Computed values

TM run on Ca3ZnN2O [P4/mmm] finished: volume = 15.3 Å³ per atom
PET-OMat-S (machine-learned potential) run on SiSrZn [P6₃/mmc] finished: volume = 24.3 Å³ per atom
AM05 run on Nb₃Ta₄ [P6/mmm], ε_biax = -3.6% in the (0001) plane finished: volume = 17.3 Å³ per atom
HSE06 run on MgZn2Se3 [Cm] finished: volume = 24.2 Å³ per atom
AM05 run on Al₄As₃GaN₂ [R3m], ε_biax = +1.5% in the (0001) plane finished: volume = 17.9 Å³ per atom
r2SCAN run on La₃S₃Se₂TeTl₃ [Cm] finished: volume = 31.9 Å³ per atom
LDA run on PtSe₃TeTi [P3m1] finished: volume = 21.2 Å³ per atom
r2SCAN run on MgAgAs-type LuNiSb, at p = 8 GPa finished: volume = 18.8 Å³ per atom; vs lab value: LuNiSb (F-43m) at ambient pressure: volume 20.04 Å³/atom (diffraction)
r2SCAN+SOC run on GaZr₅ [P4/mmm] finished: volume = 21.9 Å³ per atom
MACE-MPA-0 (machine-learned potential) run on Bi₂O₈ScY [P2] finished: volume = 14.0 Å³ per atom
PET-OMat-S (machine-learned potential) run on K₂Li₂Se₄Ti [C2/m] finished: volume = 23.7 Å³ per atom
r2SCAN run on Mg₃O₄Zn [Pmm2], at p = 12 GPa finished: volume = 10.3 Å³ per atom
PBEsol run on GaGeScZn [Pmmm] finished: volume = 16.4 Å³ per atom
TM run on SSc₂ [P3̄m1] finished: volume = 20.5 Å³ per atom
LDA run on α-stannous selenide [Pnma] finished: volume = 25.7 Å³ per atom; vs lab value: SnSe (Fm-3m): volume 27.27 Å³/atom (diffraction)
r2SCAN run on AlGa2PSb2 [Cm] finished: volume = 26.1 Å³ per atom
HSE03+SOC run on Cu₂RuW [Amm2] finished: volume = 13.3 Å³ per atom
EAM (force field) run on AgTaZr [P4/nmm] finished: volume = 19.5 Å³ per atom
HSE06 run on Ge₅Pb₄Sn [R3m] finished: volume = 31.2 Å³ per atom
PBEsol run on N₂TiZr [P6̄m2] finished: volume = 10.6 Å³ per atom
PBE0 run on chalcopyrite CGSe finished: volume = 22.1 Å³ per atom; vs lab value: volume 21.76 Å³/atom (293 K, diffraction)
HSE06 run on Ag2Ga3Al3 [R32] finished: volume = 17.4 Å³ per atom
r2SCAN run on Mg₂O₅SScW [P1] finished: volume = 12.3 Å³ per atom
PBEsol run on Mg3Zn2O5 [R-3m], -1.6% biaxial strain in the (0001) plane finished: volume = 9.3 Å³ per atom